First-principles data

Q: What does r2SCAN meta-GGA give for L12 Fe<sub>3</sub>Pd (space group Pm-3m)?
A: The V/N is 13.0 Å^3/atom.
In the lab, it shows a volume of 13.91 Å³/atom (diffraction).

Q: What does revPBE give for SnSi<sub>2</sub>Ge<sub>3</sub> (space group Cc)?
A: The V/N is 24.7 Å^3/atom.

Task: estimate the optB88-vdW result for LuNi2B2C (space group I4/mmm).
Answer: V/N 10.7 Å^3/atom

Q: What does DFT (PBEsol) give for Mg<sub>3</sub>Cu<sub>5</sub> (space group C222) (uniaxial strain ε = -1% along [001])?
A: The V/N is 13.8 Å^3/atom.

Task: estimate the DFT (PBE) result for CaPd<sub>2</sub>As<sub>2</sub> (space group I4/mmm) (+3% (001) biaxial strain).
Answer: V/N 20.2 Å^3/atom

Q: What does PET-OMat-S (machine-learned potential) give for Mg<sub>2</sub>SnSiN<sub>4</sub> (space group I-4) (+0.75% (100) biaxial strain)?
A: The V/N is 12.6 Å^3/atom.

Task: estimate the DFT (PBEsol) result for LiZrPt<sub>2</sub> (space group Fm-3m).
Answer: V/N 16.0 Å^3/atom

Q: What does MACE-MPA-0 (machine-learned potential) give for hcp Ge (space group P63/mmc)?
A: The V/N is 19.6 Å^3/atom.
When Ge (Fd-3m) is measured, the volume is 22.64 Å³/atom (298 K, diffraction).

Q: What does rSCAN give for fluorite-type cobalt disilicide?
A: The V/N is 12.5 Å^3/atom.
Experiment gives it a volume of 12.87 Å³/atom (diffraction).

Task: estimate the PBE+D3(BJ) result for Ga<sub>2</sub>SeS (space group P-6m2).
Answer: V/N 23.0 Å^3/atom

Q: What does PBE+D3(BJ) give for ScNbSe<sub>4</sub> (space group P-6m2)?
A: The V/N is 22.2 Å^3/atom.

Task: estimate the DFT (PBE) result for CoNiCuSn (space group P2<sub>1</sub>/m) (uniaxial strain ε = -1.5% along [001]).
Answer: V/N 13.4 Å^3/atom

Task: estimate the BLYP result for Cu2GaN2I (space group I-4m2).
Answer: V/N 15.2 Å^3/atom

Task: estimate the DFT (PBE) result for rocksalt lanthanum monosulphide (space group Fm-3m).
Answer: V/N 25.4 Å^3/atom
Measurements on it find a volume of 25.08 Å³/atom (diffraction).

Task: estimate the DFT (PBE) result for SrPbZrTiO<sub>6</sub> (space group Pmm2).
Answer: V/N 13.9 Å^3/atom

Q: What does DFT (PBEsol) give for W3RuCN3 (space group P3m1)?
A: The V/N is 10.1 Å^3/atom.

Q: What does r2SCAN meta-GGA give for palladium ditelluride (space group P-3m1) (pressurized to 1.5 GPa)?
A: The V/N is 24.4 Å^3/atom.
In the lab, PdTe2 (P-3m1) at ambient pressure shows a volume of 23.90 Å³/atom (113 K, diffraction).

Q: What does DFT (PBEsol) give for PbSrTi<sub>2</sub>O<sub>6</sub> (space group P4mm)?
A: The V/N is 12.0 Å^3/atom.

Task: estimate the MACE-MPA-0 (machine-learned potential) result for GaInAsSb (space group P3m1).
Answer: V/N 29.8 Å^3/atom

Task: estimate the DFT-LDA result for PbCd4Se5 (space group C2/m).
Answer: V/N 22.6 Å^3/atom

Task: estimate the Stillinger-Weber (force field) result for Zn<sub>3</sub>CdS<sub>3</sub>Se (space group Amm2).
Answer: V/N 21.8 Å^3/atom

Task: estimate the r2SCAN meta-GGA result for cubic monostrontium ruthenate (remark: doubtful).
Answer: V/N 12.2 Å^3/atom
Experimentally, SrRuO3 (Pnma) has a volume of 12.08 Å³/atom (diffraction).

Q: What does PET-OMAD-S (machine-learned potential) give for TaVS5 (space group I4mm)?
A: The V/N is 30.8 Å^3/atom.

Task: estimate the MACE-MPA-0 (machine-learned potential) result for ScInSi<sub>2</sub>O<sub>7</sub> (space group C2).
Answer: V/N 12.2 Å^3/atom